Calculated properties

compound	symmetry	system	functional	result	experimental value
CrNaSe2	R-3m, rhombohedral	biaxial ε∥ = +2%, (0001) plane	mBJ	highest spin magnetic moment among all atomic sites 2.870 Bohr magnetons	unstrained CrNaSe2 (R-3m): ordered moment = 2.3 μB (for Cr, neutron diffraction)
MnSiY	P4/nmm, tetragonal	-	DFT-r2SCAN	magnetization M 0.65 μ_B/atom	-
MgO2Zn	P3m1, trigonal	-	DFT-r2SCAN	mass density 4.273 g cm⁻³; average nearest-neighbour interatomic distance 1.971 Å; unit-cell parameter a 3.262 Å; lattice parameter c 5.130 Å; closest interatomic contact involving zinc 1.982 Å	-
anatase-type O2Zr	-	ε_[001] = +1%, uniaxial	DFT-PBEsol	V/N 14.3 Å³/atom	unstrained O2Zr (P21/c): volume = 11.88 Å³/atom (diffraction)